Computed values

| crystal | symmetry | case | method | remark | result | experiment |
|---|---|---|---|---|---|---|
| WRuAl2 | Ama2 | - | SevenNet-l3i5 (machine-learned potential) | doubtful: it relaxed to a cell whose proportions differ from the given one's by over 8% | volume 15.0 Å³/atom | - |
| InSc3Se6Tl2 | C2/m, #12 | - | DFT (r2SCAN) | - | mean distance from the Se site to its first shell of neighbours 2.865 Å | - |
| F3K2Li | C2/c, #15 | - | HSEsol | - | theoretical band gap 7.66 eV | - |
| ordered Mg0.2Zn0.8O | I4/mmm, #139 | +0.75% (100) biaxial strain | PET-OMAD-S (machine-learned potential) | - | energy relative to the unstrained cell 1.075 meV/atom; mean in-plane stress, positive in tension 2.338 GPa | - |
| AuGa2Mg4Pt3 | C2, #5 | - | PET-OMat-S (machine-learned potential) | - | formation energy -0.69 eV/atom | - |
| ordered TiPtGe0.5Sn0.5 | R3m, #160 | - | rev-vdW-DF2 | - | electron effective mass 0.59 m_e | - |
| Fe5Ga | C2/m, #12 | - | DFT (LDA) | - | density of states within about 0.2 eV of the Fermi level 0.636 states/eV per atom; spin polarisation near the Fermi level 0.89 %; largest spin moment on one atom 2.306 μB | - |
| Rb2ZrCl4Br2 | I4/m | - | DFT (r2SCAN) | - | theoretical band gap 3.63 eV | Rb2ZrCl4Br2 (alloy, Fm-3m): optical gap 3.78 eV (optical band gap) |
| C6NbSi3Ta2 | P3m1, #156 | - | PBEsol+DMFT | - | theoretical band gap 0.00 eV | - |
| BiLaO6Sr2 | R-3, #148 | - | HISS | without LO-TO splitting | highest zone-center phonon 693 cm-1 | - |
| S3SeSiZn2 | P1, #1 | - | hybrid DFT (HSE06) | - | theoretical smallest direct gap 3.483 eV | - |
| CaFeS2O8 | C2/m | - | hybrid DFT (HSE06) | - | density 3.097 g/cm³; mean distance to the nearest neighbour 1.588 Å; lattice constant a 8.183 Å; lattice constant b 5.300 Å; lattice constant c 7.131 Å; β of the conventional cell 92.59 ° | - |
| Ca6MgCd3Al2 | I4mm | - | DFT (LDA) | - | density of states within about 0.4 eV of the Fermi level 0.619 states/eV per atom | - |
| PtB2 | Pmmn | - | RPA@r2SCAN | - | formation energy 0.24 eV/atom | - |
| ZnGeO3 | Amm2 | - | hybrid DFT (HSE06) | doubtful: it includes the strain energy of another functional's geometry | energy relative to the R-3 structure 28.29 meV/atom | - |
| blue gold (AuIn2) | - | +1.6% strain along [111], no Poisson relaxation | hybrid DFT (HSE06) | - | theoretical band gap 0.00 eV | unstrained AuIn2 (Fm-3m): band gap 0 eV (a metal, no gap) |